Simulation summary

crystal & symmetry & system & experiment & method & remark & result \\
\hline
monoclinic barium bismuthate & C2/m & +1% isotropic strain within the (001) plane & - & r²SCAN & - & calculated lowest direct band-gap energy E_dir 1.243 eV \\
Al7GaN8 & P3m1 & - & - & PET-OMAD-S (machine-learned potential) & - & V/N 11 A^3/atom \\
Mg2Zn3O5 & R-3m & +2% uniaxial strain along [11-20] & Zn0.6Mg0.4O (alloy, wurtzite, P63mc): optical gap 4.35 eV (film, 298 K, approximate, excitonic absorption edge, barrier layers, optical transmittance) & r²SCAN & - & calculated lowest direct band-gap energy E_dir 2.191 eV \\
WMoSe4 & - & two-dimensional (2D) nanosheet, +0.75% in-plane uniaxial strain perpendicular to the shortest lattice vector & - & HSEsol & - & electron affinity χ 3.8 eV \\
VSnSe4 & P-3m1 & +2.25% biaxial strain in the (0001) plane, other dimensions held & - & LDA & - & net magnetization 0.2 μB per atom \\
Ba3Si2 & P43212 & - & - & PBE+D3 & - & mh* (harmonic average over directions) 1.674 mₑ \\
Cs4Au6S5 & P31m & +1% uniaxial strain along [0001] & - & HSE06@PBE & - & calculated bandgap energy 3.1 eV \\
Al4PAs2Sb & Pm & uniaxial ε_[001] = +2.4%, ε⊥ = 0 & - & PBEsol & - & E(ε) − E(0) 5.176 meV/atom; uniaxial normal stress (compression negative) 2.921 GPa \\
Ga4AlP3As2 & Cm & - & - & GFN1-xTB (tight binding) & - & bulk modulus 65 GPa \\
VTaC2 & R-3m & +2.25% strain applied along the [0001] axis & - & TPSS & - & V/N 10 A^3/atom \\
α-MnTe & P63/mmc & - & ordered moment 5 μB (NiAs type, for Mn) & r²SCAN & - & maximum local spin moment 4.250 μ_B \\
cubic strontium titanate & - & -2% isotropic strain within the (001) plane & - & rigid-ion Morse (force field) & - & E(ε) − E(0) 8.267 meV/atom; average in-plane stress (tensile positive) -5.672 GPa \\
Ga2Al2SbPAs2 & Aem2 & - & - & GFN1-xTB (tight binding) & - & bulk modulus 64 GPa \\
KCO2 & Pbam & [010], [001] shear strain component = +4.5% & - & PBE & - & E(ε) − E(0) 0.497 meV/atom; shear stress component 0.234 GPa \\
high quartz (silica) & - & -1.5% strain applied along the [1-100] axis & - & PBEsol & - & strain averaged over the two transverse directions 0.485 % \\
In5GaP6 & Pm & -4.5% strain applied along the [010] axis & - & PET-OMat-S+D3(BJ) (machine-learned potential) & - & E(ε) − E(0) 14.75 meV/atom; uniaxial normal stress (compression negative) -4.392 GPa \\
zircon-type BNbO4 & - & - & volume 8.81 Å³/atom (diffraction) & LDA & - & V/N 9 A^3/atom \\
Au2PbPAs & Amm2 & in the unit cell of Au2PbPSb & - & PBE & - & ⟨dNN⟩ 2.562 Å; mean As-site bond distance (CN = 4) 2.510 Å \\
SnGeS4 & - & two-dimensional (2D) nanosheet, +1% in-plane uniaxial strain perpendicular to the shortest lattice vector & - & HSEsol & - & ionization energy 7.2 eV \\
Ru2Cu & I4/mcm & - & - & MACE-MPA-0 (machine-learned potential) & - & V/N 13 A^3/atom \\
MnFePd3Ni3 & Pmmm & - & - & BLYP & - & net magnetization 1.2 μB per atom \\
rock-salt erbium antimonide & Fm-3m & +2% isotropic strain within the (111) plane & unstrained ErSb (Fm-3m): ordered moment 7 μB (for Er) & RPBE & doubtful: the cells may be in different spin or electronic states, so their differences needn't come from the stated change & density of electronic states g(E) within roughly 0.2 eV on either side of the Fermi level 0.143 states/eV per atom; spin polarisation in the vicinity of the Fermi level 2.55 %; maximum local spin moment 3.032 μ_B \\
LiPdCoF6 & P4_2nm & - & - & PBE+U & - & cell length a 4.705 Å; c lattice constant 9.680 Å \\
B2 AuZn & - & - & C11 141.8 GPa (single crystal, ultrasonic pulse echo), C12 133.9 GPa (single crystal, experiment) & PBEsol & - & density of electronic states g(E) within roughly 0.2 eV on either side of the Fermi level 0.233 states/eV per atom; ⟨vF⟩ 15.22 10⁵ m/s; shear modulus (VRH average) 23.64 GPa; Young's modulus (Voigt–Reuss–Hill average) 67.20 GPa; stiffness matrix element C11 148.8 GPa; stiffness matrix element C12 139.1 GPa \\